Calculated properties

Q: What does PET-OMat-S (machine-learned potential) give for a zinc atom occupying a cobalt lattice site (Zn_Co) in B2 FeCo (1-in-16 replacement)?
A: The substitution energy is 0.41 eV.

Task: estimate the PBE result for the (10-10) surface of ZrTiN2 [R-3m] (3.6 Å film).
Answer: density of states within about 0.2 eV of the Fermi level 0.660 states/eV per atom

Task: estimate the PBEsol result for a (110)-oriented surface of ZnTe (film thickness 13.1 Å).
Answer: ionization potential 5.23 eV
As measured, it has an ionisation energy of 5.75 eV ((110) face).

Task: estimate the rSCAN result for a (110)-oriented surface of BaGe₅ [Imma] (film thickness 6.3 Å) (remark: doubtful: it includes the strain energy of another functional's geometry).
Answer: surface energy 0.55 J/m2

Q: What does PBEsol give for Al₃MoTi₄ [Cm] (biaxially strained by -3% in the ordered crystal's own (100) plane)?
A: The density of states within about 0.4 eV of the Fermi level is 0.926 states/eV per atom.

Q: What does WC give for CoPdFeNi [P31m]?
A: The density of states within about 0.4 eV of the Fermi level is 1.041 states/eV per atom, the spin polarisation near the Fermi level is -64.86 % and the largest spin moment on one atom is 2.934 μB.

Q: What does rSCAN give for a strontium atom occupying a barium lattice site (Sr_Ba) in HfBaCCl [R3m] (14.3% Sr-doped)?
A: The density of states within about 0.4 eV of the Fermi level is 0.342 states/eV per atom.

Q: What does HSE06@PBE give for a (010) surface slab of ZnHg₂Te₃ (roughly 13 Å in thickness, a {110} face of the cubic parent, outermost tellurium substituted with selenium)?
A: The calculated band gap is 1.13 eV.